Computed values

| Compound | Symmetry | System | observed | Method | Result |
|---|---|---|---|---|---|
| InGaAl4As6 | P3m1 | - | - | GW (G₀W₀@r2SCAN) | calculated smallest direct gap 1.562 eV |
| Ga2Al3As3Sb2 | Imm2 | +1.5% equibiaxial strain in (001) | - | MACE-MPA-0+D3(BJ) (machine-learned potential) | energy relative to the unstrained cell 2.384 meV/atom; mean in-plane stress, positive in tension 1.003 GPa |
| HfSc5Ru4Ga2 | I4/mmm | - | - | OFR2 | volume 16.9 Å³ per atom |
| Hf2SnGeO8 | Cmmm | - | - | r²SCAN | lattice constant a 6.647 Å; lattice constant b 6.713 Å; lattice constant c 6.254 Å; density 8.049 g/cm³; mean distance to the nearest neighbour 1.974 Å |
| Li2H4O2BrI | Pmm2 | uniaxial [001] strain of +1%, laterally clamped | - | r2SCAN+D3(BJ) | lowest optical phonon at the zone centre (negative if imaginary) 45.18 cm⁻¹; mean electronic relative permittivity 3.012; long-wavelength refractive index (mean over directions) 1.736 |
| PbTi2SnO6 | Amm2 | +3.6% biaxial strain in the (001) plane | - | PBEsol | lowest optical phonon at the zone centre (negative if imaginary) 51.64 cm⁻¹ |
| NaCl2 | I4/mmm | - | - | PBEsol | volume 26.3 Å³ per atom |
| Ca2SrI6 | P-62m | - | - | PBEsol | formation energy -1.76 eV per atom |
| Bi2OS2 | Ibam | +4.5% [100]/[001] shear strain | unstrained Bi2OS2 (tetragonal layered, CeOBiS2 type, P4/nmm): band gap = 0.99 eV (powder, diffuse reflectance) | r2SCAN+D3(BJ) | calculated smallest direct gap 1.823 eV |
| Rb2PtSe2 | Immm | (100)-plane biaxial strain: +3.6%, cell clamped out of plane | - | GLLB-SC | calculated smallest direct gap 2.561 eV |
| Li2BaSrSb2 | P-3m1 | - | - | PBEsol | bulk modulus 34 GPa |
| gallium sesquioxide | Pnma | - | Ga2O3 (β, C2/m): refractive index = 1.95 (at 589 nm) | HSE06+BSE | refractive index at 589 nm with excitons 1.959 |